{"formula": "wurtzite SiC", "case": "under biaxial strain of +3% in the (0001) plane", "xc": "GW (G₀W₀@PBE)", "computed bandgap energy [eV]": 3.20, "observed": "unstrained SiC (2H, P63mc): band gap 3.2 eV"}
{"formula": "ScInGaN₃", "sg": "P3m1, No. 156", "case": "under biaxial strain of +1.5% in the (0001) plane", "xc": "BLYP", "mean atomic volume [Å3/atom]": 12.4}
{"formula": "NbVCN", "sg": "P3m1, No. 156", "xc": "SevenNet-0 (machine-learned potential)", "E_form [eV/atom]": -0.55}
{"formula": "nickeline (NiAs)", "sg": "P6₃/mmc, No. 194", "xc": "LDA", "remark": "doubtful", "mean magnitude of the group velocity on the Fermi surface [10⁵ m/s]": 5.363}
{"formula": "KO3Br", "sg": "R3m", "case": "+1.2% biaxial strain in the (0001) plane", "xc": "PBEsol", "remark": "without LO-TO splitting", "highest-frequency Γ mode without LO–TO splitting [cm-1]": 769}
{"formula": "ZnSiN2", "sg": "R-3m", "case": "+2% biaxial strain in the (11-20) plane", "xc": "PBEsol", "Hill-averaged shear modulus GH [GPa]": 99.12, "VRH-averaged elastic modulus E [GPa]": 258.1, "strain-induced change in total energy [meV per atom]": 10.84, "average in-plane normal stress (+ tensile, − compressive) [GPa]": 10.73, "Poisson's ratio νH in the Hill approximation": 0.302}
{"formula": "Nb₂Zr₂CN", "sg": "P4mm, No. 99", "case": "constrained to the Nb₂W₂CN lattice", "xc": "PBEsol", "average DOS within approximately ±0.2 eV of the Fermi level [states/eV per atom]": 0.716, "polarization-averaged intraband plasma energy [eV]": 5.551, "unscreened plasma energy in the basal plane [eV]": 6.253, "ωp ∥ c [eV]": 3.775, "direction-averaged resistivity scaling figure of merit (ρ0λ) [10⁻¹⁶ Ω m²]": 7.535, "basal-plane ρλ [10⁻¹⁶ Ω m²]": 6.554}
{"formula": "SrTl", "sg": "Pm3̄m, No. 221", "xc": "PBEsol", "remark": "without LO-TO splitting", "highest-frequency Γ mode without LO–TO splitting [cm-1]": 92}
{"formula": "ScAuSi", "sg": "F4̄3m, No. 216", "xc": "PET-OMat-S+D3(BJ) (machine-learned potential)", "mean atomic volume [Å3/atom]": 19.1, "observed": "ScAuSi (P-6m2): volume 17.42 Å³/atom (diffraction)"}
{"formula": "RuTi₂C₂N", "sg": "P3̄m1, No. 164", "xc": "LDA", "remark": "doubtful: it includes the strain energy of another functional's geometry", "E_form [eV/atom]": -0.75}
{"formula": "Ag₂PtCl₆", "sg": "Fm3̄m, No. 225", "xc": "PET-OMat-S (machine-learned potential)", "min. optical phonon freq. at Γ (imag. as negative) [cm-1]": -116.5}
{"formula": "Mg2Ni3N", "sg": "R-3m", "xc": "SevenNet-0 (machine-learned potential)", "C44 [GPa]": 41.09, "Poisson's ratio νH in the Hill approximation": 0.335, "longitudinal sound speed in the polycrystalline material [km s⁻¹]": 6.284, "aggregate shear-wave velocity VS [km s⁻¹]": 3.131, "θD from elastic constants [K]": 464.2}
{"formula": "AlB2-type TaB₂", "sg": "P6/mmm, No. 191", "xc": "PBEsol", "average DOS within approximately ±0.2 eV of the Fermi level [states/eV per atom]": 0.322, "mean magnitude of the group velocity on the Fermi surface [10⁵ m/s]": 8.924, "Hill-averaged shear modulus GH [GPa]": 214.4, "VRH-averaged elastic modulus E [GPa]": 525.7, "C11 [GPa]": 627.5, "C12 [GPa]": 151.0, "observed": "shear modulus 228 GPa (powder), Young's modulus 550 GPa"}
{"formula": "NaMgAs", "sg": "P4/nmm, No. 129", "case": "under biaxial strain of +2% in the (001) plane", "xc": "PBEsol", "remark": "without LO-TO splitting", "highest-frequency Γ mode without LO–TO splitting [cm-1]": 300}
{"formula": "BaCd3F8", "sg": "Pm-3m", "xc": "LDA", "Hill-averaged shear modulus GH [GPa]": 26.07, "VRH-averaged elastic modulus E [GPa]": 72.37, "maximum zone-centre vibrational frequency of the computational cell [cm-1]": 408.2, "Poisson's ratio νH in the Hill approximation": 0.388, "longitudinal sound speed in the polycrystalline material [km s⁻¹]": 4.783, "aggregate shear-wave velocity VS [km s⁻¹]": 2.045}
{"formula": "brucite (MgH₂O₂)", "case": "shear strain of +3.6% between the [112̄0] and [11̄00] directions", "xc": "r2SCAN+D3(BJ)", "computed smallest direct gap [eV]": 5.295}